{"formula": "trigonal TaSiC2", "sg": "P3m1, No. 156", "case": "biaxially strained by +1% in the (0001) plane", "xc": "DFT-PBE", "volume [Å³/atom]": 13}
{"formula": "hexagonal B2NP", "sg": "P-6m2, No. 187", "xc": "r2SCAN+rVV10", "volume [Å³/atom]": 12}
{"formula": "orthorhombic Ni3Co2Si10", "sg": "Immm, No. 71", "xc": "PET-OMat-S (machine-learned potential)", "volume [Å³/atom]": 13}
{"formula": "D023 zirconium trialuminide", "xc": "DFT-PBE", "volume [Å³/atom]": 17, "experiment": "volume 17.34 Å³/atom (diffraction)"}
{"formula": "tetragonal MoRe2O9", "sg": "P4/mmm, No. 123", "case": "biaxially strained by -1.2% in the (001) plane", "xc": "DFT-PBE", "volume [Å³/atom]": 13}
{"formula": "tetragonal NiCoVSi6", "sg": "I4mm, No. 107", "xc": "SevenNet-l3i5 (machine-learned potential)", "volume [Å³/atom]": 14}
{"formula": "orthorhombic V3NbSi4", "sg": "Pmmm, No. 47", "xc": "PET-OMat-S (machine-learned potential)", "volume [Å³/atom]": 14}
{"formula": "tetragonal FeSrCO2", "sg": "P4/mmm, No. 123", "case": "uniaxially strained by +1.5% along [001]", "xc": "CHGNet 0.3.0 (machine-learned potential)", "volume [Å³/atom]": 12}
{"formula": "BaHgPb", "sg": "C2/m", "case": "+1.5% biaxial strain in the (001) plane", "xc": "DFT (r2SCAN)", "volume [Å³/atom]": 34}
{"formula": "AgI", "sg": "Fm-3m", "xc": "PET-OMAD-S (machine-learned potential)", "volume [Å³/atom]": 27, "experiment": "AgI (P6mm): volume 34.45 Å³/atom (diffraction)"}
{"formula": "TiWCP", "sg": "R3m", "case": "+3.6% biaxial strain in the (10-10) plane", "xc": "DFT (r2SCAN)", "volume [Å³/atom]": 13}
{"formula": "cubic PtVSi", "sg": "F-43m, No. 216", "xc": "DFT-PBEsol", "volume [Å³/atom]": 16}
{"formula": "monoclinic hafnium titanate", "sg": "C2/m, No. 12", "case": "uniaxially strained by +1.5% along [010]", "xc": "DFT-PBEsol", "volume [Å³/atom]": 13}
{"formula": "cubic zinc monosulfide", "xc": "PET-OMAD-S (machine-learned potential)", "volume [Å³/atom]": 19, "experiment": "volume 20.51 Å³/atom (diffraction)"}
{"formula": "diamond cubic elemental silicon", "sg": "Fd-3m, No. 227", "xc": "DFT (LDA)", "volume [Å³/atom]": 20, "experiment": "volume 20.02 Å³/atom (diffraction)"}
{"formula": "tetragonal Al2YLaO6", "sg": "I-42m, No. 121", "case": "biaxially strained by -3% in the (001) plane", "xc": "SevenNet-0 (machine-learned potential)", "volume [Å³/atom]": 10}
{"formula": "LaScAl2O6", "sg": "P4/mmm", "xc": "DFT-PBE", "volume [Å³/atom]": 10}
{"formula": "monoclinic Sn3BaO4", "sg": "Cm, No. 8", "xc": "r2SCAN+rVV10", "volume [Å³/atom]": 18}
{"formula": "cubic perovskite barium metatitanate", "xc": "DFT (r2SCAN)", "volume [Å³/atom]": 13, "experiment": "volume 12.86 Å³/atom (diffraction)"}
{"formula": "Sb2TiScO6", "sg": "I4/m", "case": "at 12 GPa", "xc": "PET-MAD-S 1.6 (machine-learned potential)", "volume [Å³/atom]": 11}
{"formula": "L12 SnPt3", "case": "external pressure of 6 GPa", "xc": "DFT (r2SCAN)", "volume [Å³/atom]": 16, "experiment": "SnPt3 (Pm-3m) at ambient pressure: volume 16.00 Å³/atom (diffraction)"}
{"formula": "monoclinic AlScYN3", "sg": "C2/m, No. 12", "xc": "MS2", "volume [Å³/atom]": 12}
{"formula": "Ag2Se", "sg": "Fm-3m", "case": "-2.4% biaxial strain in the (001) plane", "xc": "PBE+D3(BJ)", "volume [Å³/atom]": 21, "experiment": "unstrained Ag2Se (P212121): volume 19.80 Å³/atom (diffraction)"}
{"formula": "NbSiC2", "sg": "Pm", "case": "+3.6% biaxial strain in the (001) plane", "xc": "DFT (r2SCAN)", "volume [Å³/atom]": 13}